Computed values

Q: What does MACE-MPA-0 (machine-learned potential) give for ZnHgSSe [R3m]?
A: The elastic constant C44 is 16.06 GPa, the Poisson's ratio (Hill average) is 0.337, the longitudinal speed of sound in a polycrystal is 3.555 km/s, the transverse speed of sound in a polycrystal is 1.762 km/s and the elastic Debye temperature is 200.5 K.

Task: estimate the PET-OMat-S+D3(BJ) (machine-learned potential) result for ordered Mo0.75W0.25S2 [Imm2] (remark: without LO-TO splitting).
Answer: highest zone-center phonon frequency 460 cm⁻¹

In the lab, TiNiSi (Pnma) shows a volume of 13.19 Å³/atom (diffraction).
Q: What does PBE give for orthorhombic TiNiSi [Pnma]?
A: The volume is 13.2 Å³ per atom.

Q: What does PET-OMat-S (machine-learned potential) give for ReW2O9 [P-3m1]?
A: The volume is 14.2 Å³ per atom.

Task: estimate the CHGNet 0.3.0 (machine-learned potential) result for alpha-B [R-3m] (+1.5% uniaxial strain along [1-100]).
Answer: lowest optical phonon at the zone centre (negative if imaginary) 250.7 cm⁻¹

Q: What does PBE+D3(BJ) give for GaB3N2P2 [Imm2] (remark: without LO-TO splitting)?
A: The highest zone-center phonon frequency is 1208 cm⁻¹.

Q: What does PBE give for Ga2NP [P3m1] (-1.5% axial strain in the [11-20] direction)?
A: The lattice constant a is 3.558 Å, the lattice constant c is 17.67 Å, the density is 4.791 g/cm³, the mean distance to the nearest neighbour is 2.094 Å, the shortest distance from N to its first shell of neighbours is 1.966 Å and the longest distance from N to its first shell of neighbours is 2.140 Å.

Q: What does PBEsol give for ZrTiNb4Si12 [P2]?
A: The density of states within about 0.4 eV of the Fermi level is 0.273 states/eV per atom.